CuHg2GaSe3S [Cm] | PBEsol | elastic Debye temperature 201.0 K
BaAl₂Te₄ [I422] | r2SCAN | energy of formation -1.08 eV per atom
NiPtTe₁₀ [C2/m] | PBEsol | volume 27.5 Å³ per atom
FeRhCoSi [F4̄3m], uniaxial [001] strain of +2%, laterally clamped | MACE-MPA-0 (machine-learned potential) | energy relative to the unstrained cell 3.888 meV/atom | uniaxial stress, positive in tension 4.947 GPa
Au₂Al₂Se₃S [Pm] | HSE06+D3 | density 5.872 g/cm³ | mean distance to the nearest neighbour 2.355 Å | lattice constant a 4.998 Å | lattice constant b 6.164 Å | lattice constant c 6.582 Å | β of the conventional cell 91.49 °
Cu₂InFeSe₄ [I4̄2m] | HSE06 | volume 23.4 Å³ per atom
HfSi₂C₃ [Pmm2] | PET-OMAD-S (machine-learned potential) (remark: without LO-TO splitting) | top optical phonon 796 cm⁻¹
FeSi-type RuSi [P213], -3% uniaxial strain along [001] | r2SCAN (remark: doubtful: the gap is so narrow that the bands may be crossed or inverted) | calculated smallest direct gap 0.360 eV [experiment: unstrained RuSi (P213): band gap 0.31 eV (activated resistivity)]
B2NAs [Pmn21] | RPA@r2SCAN | energy of formation 0.00 eV per atom
La₂Ir [Pnnm] | PBEsol | electron-phonon coupling constant λ 0.490 | electrons' mean free path at 300 K 3.965 nm
MgHg3SeTe3 [R3m] | PET-MAD-S 1.6 (machine-learned potential) | shear modulus (Hill average) 12.56 GPa | Young's modulus (Hill average) 34.14 GPa | elastic constant C11 61.63 GPa | elastic constant C12 30.68 GPa | elastic constant C13 27.22 GPa | elastic constant C33 69.03 GPa
In3P2As [P-3m1], +0.5% uniaxial strain along [0001] | GFN1-xTB (tight binding) | energy relative to the unstrained cell 0.156 meV/atom | uniaxial stress, positive in tension 0.301 GPa
HfTe2Se [P21/m] | r2SCAN+D3(BJ) | mean distance from Se to its nearest neighbour 2.701 Å | mean distance from Te to its nearest neighbour 2.844 Å
La2Y2Pt2O [I4/mmm] | r2SCAN | resistivity at 300 K 46.3 μΩ cm
BeZn₄SeTe₄ [Imm2], (100) biaxial strain, ε∥ = +1.5%, ε⊥ = 0 | HSE06 | calculated smallest direct gap 2.223 eV
Mg2CdSc6In3 [C2/m] | AM05 | density of states within about 0.4 eV of the Fermi level 0.922 states/eV per atom